DFT results

| Compound | Space group | System | observed | Method | Remark | Calculated band gap [eV] |
|---|---|---|---|---|---|---|
| NbPt2Se4Te2 | Cm | -1% uniaxial strain along [010] | - | r²SCAN+rVV10 | - | 0.00 |
| CePt₂Zn₃ | P6/mmm | (0001) biaxial strain, ε = -2% | - | TASK | - | 0.00 |
| Ti₃IrPdIn₃ | P-6 | - | - | HSE06 | - | 0.00 |
| Sr3TiFe2O9 | P4/mmm | -0.8% uniaxial strain along [110] | - | r²SCAN | - | 0.00 |
| CdN₄H₈Cl₂ | C2/m | - | - | PBEsol+D3 | - | 4.22 |
| MoAs₂ | Cmc2₁ | pressure: 3 GPa | MoAs2 (C2/m) at ambient pressure: band gap = 0 eV (a metal, no gap) | PBEsol | - | 0.00 |
| C₆H₁₂N₂O₄ | P-1 | pressure: 1 GPa | - | HSE06+D3 | - | 4.76 |
| Na₆H₂ClF₃ | Cm | - | - | PBEsol | - | 3.36 |
| SrTiN2O8 | C2/c | -3.6% biaxial strain in the (100) plane, other dimensions held | - | HSE06 | - | 3.85 |
| Ga2Al6N4Sb3As | Cm | - | - | HSE06 | - | 0.00 |
| Au₂Al₂GeO₆ | C2/m | - | - | LDA | - | 0.76 |
| Hf2PdO | Cmcm | on the lattice of Hf2PdN | - | HSE06 | - | 0.00 |
| Fe5Co2Pd | I-4m2 | +1.5% biaxial strain in the (001) plane | - | r²SCAN-L | - | 0.00 |
| inverse spinel Mg2TiO4 | Imma | - | - | B3LYP | - | 4.53 |
| Al₉In₃N₂ | P-3m1 | - | - | HSE06 | - | 0.00 |
| Fe₃Ni | P2/m | +2% [100] uniaxial strain | - | WC | - | 0.00 |
| CsNaPdSe2 | Imm2 | - | - | HSE06 | - | 1.64 |
| Sn6SiO8 | F-43m | - | - | B3LYP | - | 2.81 |
| Ba₂CuAg₃O₄ | C2/m | (001) biaxial strain, ε = -1.2% | - | r²SCAN | - | 2.02 |
| AsCl₃ | R-3 | - | - | LDA | - | 3.01 |
| ScNbO₄ | Cmmm | +1.6% [100] uniaxial strain | unstrained ScNbO4 (monoclinic wolframite-type, P2/c): band gap = 4.8 eV (powder, UV-vis diffuse reflectance) | GW (G0W0 from r²SCAN) | - | 3.56 |
| Mg3NbIr4 | Cmmm | - | - | PBEsol+DMFT | - | 0.00 |
| FeSi₂ | Cmce | - | band gap = 0.85 eV (orthorhombic β, 298 K, direct) | HSE06 | - | 1.66 |
| Ta₆O | C2/m | pressure: 6 GPa | - | r²SCAN | - | 0.00 |
| K2IrBr6 | Fm-3m | - | - | r²SCAN | - | 0.00 |
| Zn4SnTe4Se | Cm | - | - | TASK | - | 1.93 |
| V7Cr | I4/mmm | - | - | LDA | - | 0.00 |
| RbLi₃Al₄H₄ | Pm | keeping the RbLi₃Ga₄H₄ lattice | - | PBEsol | - | 0.00 |
| CaC₂-III | C2/m | - | - | LDA | - | 2.10 |
| NbMo | Pm-3m | - | - | TPSS | - | 0.00 |
| BaSb₃ | P2₁/c | pressure: 4 GPa | - | r²SCAN | doubtful: the cell's symmetry or starting geometry may have kept it from a lower structure | 0.00 |
| CsK₂InBr₄ | I4/mmm | pressure: 2 GPa | - | GLLB-SC | - | 3.88 |